Calculated properties

LDA predicts that a sheet of molybdenum trioxide has a calculated direct band gap of 2.687 eV.
Tersoff (force field) predicts that trigonal ordered Si0.5Ge0.5 (P3m1) (+2% biaxial strain parallel to (10-10), zero out-of-plane strain) has an elastic strain energy of 10.78 meV per atom and an average in-plane stress (σxx + σyy)/2 (tensile > 0) of 3.888 GPa.
GGA-PBEsol predicts that hexagonal CrNb3S6 (P6_322) (+1.5% biaxial strain parallel to (10-10)) has a c-axis lattice parameter of 12.06 Å, a crystal density of 5.056 g/cm3, a ⟨dNN⟩ of 2.410 Å, a min. S–1NN distance of 2.385 Å, a longest center-to-vertex distance in the S coordination polyhedron of 2.497 Å and a lattice strain Δd/d0 of the (10-10) planes of -0.627 %. In the lab, unstrained CrNb3S6 (sqrt3 x sqrt3 Cr-intercalated 2H-NbS2, P6322) shows a = 5.74, c = 12.108 Å (293 K, single crystal X-ray diffraction).
WC predicts that rhombohedral bismuth ferrite (R3c) (-0.5% biaxial strain parallel to (0001)) (remark: not the ground state) has a mean density of states in a window of roughly ±0.2 eV centred on EF of 0.605 states/eV per atom, an electron spin polarization in an energy window around EF of -63.93 % and a largest local magnetic moment (spin contribution) of 2.702 μ_B. Experimentally, BiFeO3 (R3c) has an ordered moment of 3.9 μB (for Fe, give or take 0.2, including the spin that spreads onto neighbouring oxygen, at 5 K, by inelastic neutron scattering, on a single crystal).
GGA-PBEsol predicts that tetragonal BaSrZr2O6 (P4/mmm) (cell parameters taken from BaSrTi2O6) (remark: doubtful) has a reciprocal of the direction-averaged inverse hole effective mass of 0.580 m_e.
GGA-PBEsol gives orthorhombic ordered Ta0.5Nb0.5P (Imm2) (-1% biaxial strain parallel to (010)) a lowest zone-center optical phonon frequency (negative if imaginary) of 167.0 cm⁻¹.
PET-MAD-S 1.6+D3(BJ) (machine-learned potential) predicts that NaCl-type gallium nitride has an E_f of -0.29 eV per atom. Experiment gives GaN (P63mc) a formation enthalpy of -37.7 kcal/mol, or -0.817 eV/atom (standard heat of formation extracted from N2 equilibrium pressure curve, equilibrium N2 pressure).
PBE+D3(BJ) predicts that rhombohedral ordered Sn0.5Ge2.5N4 (R-3m) (-2.4% biaxial strain parallel to (11-20), zero out-of-plane strain) (remark: doubtful) has a reciprocal of the direction-averaged inverse hole effective mass of 0.994 m_e.
GGA-PBE gives orthorhombic TiGeO4 (Cmmm) a bulk elastic modulus of 204 GPa.
GGA-PBEsol predicts that monoclinic AlInGa4P4As2 (Cm) (+2% biaxial strain parallel to (100), zero out-of-plane strain) has an electron effective mass of 0.07 m_e.
MS2 predicts that orthorhombic Ti2NbCo8Cu (Pmm2) (+1% biaxial strain parallel to (001)) has a mean density of states in a window of roughly ±0.4 eV centred on EF of 1.262 states/eV per atom.
GGA-PBE predicts that SrCaHf2O6 (P4/mmm) has a calculated direct band gap of 3.865 eV.
HSE03 predicts that tetragonal aluminum niobate (P-4m2) has a calculated direct band gap of 3.264 eV.
r2SCAN+D3(BJ) predicts that alpha-arsenic monosulfide (shear strain of +1.8% between the [010] and [001] directions) has a calculated direct band gap of 1.996 eV.
HSE gives TiGe (F-43m) a calculated band-gap energy of 0.64 eV.
SevenNet-l3i5 (machine-learned potential) gives trigonal La2YLuO6 (P3m1) (-2% biaxial strain parallel to (0001)) an atomic volume of 14.7 Å3/atom.
PET-OMat-S (machine-learned potential) gives tetragonal CuPbBi2 (P4/mmm) an atomic volume of 26.9 Å3/atom.
MACE-MPA-0 (machine-learned potential) predicts that wolframite-type zinc tungstate (+1% biaxial strain parallel to (001), zero out-of-plane strain) has an elastic strain energy of 2.000 meV per atom and an average in-plane stress (σxx + σyy)/2 (tensile > 0) of 2.666 GPa.
GGA-PBEsol gives rhombohedral ordered In0.5Ga1.5O3 (R3) (-0.75% [0001] uniaxial strain) a length of lattice vector a of 5.140 Å, a c-axis lattice parameter of 13.58 Å, a crystal density of 6.735 g/cm3, a ⟨dNN⟩ of 1.955 Å, a min. In–1NN distance of 2.080 Å and a longest center-to-vertex distance in the In coordination polyhedron of 2.260 Å.
MACE-MPA-0 (machine-learned potential) predicts that AgCd2AlTe4 (P1) has a bulk elastic modulus of 34 GPa.
r²SCAN gives cubic strontium hafnate (external pressure of 12 GPa) a bulk elastic modulus of 230 GPa.
GGA-PBE gives rhombohedral ordered Zr0.5Ti0.5N (R-3m) (external pressure of 5 GPa) a dilatation ΔV/V of -1.873 %.
LDA predicts that monoclinic ZrSnS2Se2 (Pm) (remark: doubtful: it includes the strain energy of another functional's geometry) has an E_f of -0.91 eV per atom.
CHGNet 0.3.0 (machine-learned potential) predicts that monoclinic ordered Ge0.25Si0.75O2 (C2/m) (+0.5% biaxial strain parallel to (100)) has an elastic strain energy of 0.556 meV per atom and an average in-plane stress (σxx + σyy)/2 (tensile > 0) of 2.152 GPa.